Task: estimate the DFT-HSE06 result for T′-Nd₂CuO₄ (structure from r2SCAN with a Hubbard U correction) (remark: 4f levels left out).
Answer: computed Eg (direct) 2.76 eV

Task: estimate the r2SCAN+U, at 300 K with vibrations result for perovskite YTiO₃ (Pnma).
Answer: average volume per atom 11.8 Å³/atom
When it is measured, the volume is 11.47 Å³/atom (127 K, diffraction).

Q: What does revPBE+D3 give for tetragonal LaOCl?
A: The cell length a is 4.101 Å and the lattice parameter c is 6.879 Å.
When it is measured, a = 4.117, c = 6.881 Å.

Q: What does PBE+D3 give for Mg₄₈Si₃₄O₈₅(OH)₆₂ (Pm) (remark: it relaxed far from the starting structure)?
A: The cell length a is 7.226 Å, the unit-cell parameter b is 9.268 Å, the lattice parameter c is 43.540 Å and the angle between the a and c axes is 90.98 °.

Task: estimate the revPBE result for Tl₃AsSe₃ (R3m) (remark: it relaxed far from the starting structure).
Answer: polycrystalline shear modulus G 1.00 GPa, Young's modulus of a randomly oriented polycrystal 2.66 GPa, ν (polycrystalline) 0.328, elastic constant C11 6.5 GPa, elastic constant C12 2.2 GPa and elastic constant C13 1.9 GPa
When Tl3AsSe3 (R3m) is measured, the C11 is 33.9 GPa (acoustic velocity).

Q: What does DFT-r2SCAN give for demicheleite-(Br) (BiSBr) (Pnma)?
A: The computed Eg (direct) is 2.36 eV.
In the lab, BiSBr (Pnma) shows a smallest direct gap of 2.03 eV (film, photothermal deflection spectroscopy).

Task: estimate the r2SCAN+D4 result for Ba2TiGe2O8 (Cmm2).
Answer: computed band gap Eg 4.53 eV

Task: estimate the BEEF-vdW result for tenorite (CuO).
Answer: net magnetic moment μ 0.00 μB per atom

Q: What does PBE0 give for zircon-type ScPO4 (I41/amd)?
A: The computed Eg (direct) is 7.78 eV.

Q: What does vdW-DF2 give for bertrandite (Be₄Si₂O₇(OH)₂)?
A: The computed Eg (direct) is 5.76 eV.

Q: What does BEEF-vdW give for cubic Dy₂O₃?
A: The cell length a is 10.714 Å.
As measured, Dy2O3 (Ia-3) has a = 10.66 Å (cubic).

Task: estimate the r2SCANh result for AuCu3-type YPd₃.
Answer: average volume per atom 17.1 Å³/atom
When it is measured, the volume is 16.89 Å³/atom (diffraction).